Computed values

crystal, space group, system, theory, volume per atom [Å3/atom], lab value
orthorhombic C2N2Se, "Cmce, orthorhombic", at 8 GPa, r2SCAN+rVV10, 15, "C2N2Se (Pbca) at ambient pressure: volume = 18.94 Å³/atom (200 K, diffraction)"
hexagonal HfNb6P4, "P-6m2, hexagonal", -, DFT (r2SCAN), 16, -
rhombohedral V2WMn2, "R-3m, rhombohedral", -, PET-OMat-S (machine-learned potential), 13, -
cubic Sc6MgZnO2, "Fm-3m, cubic", +1.6% biaxial strain in the (110) plane, PET-OMat-S (machine-learned potential), 18, -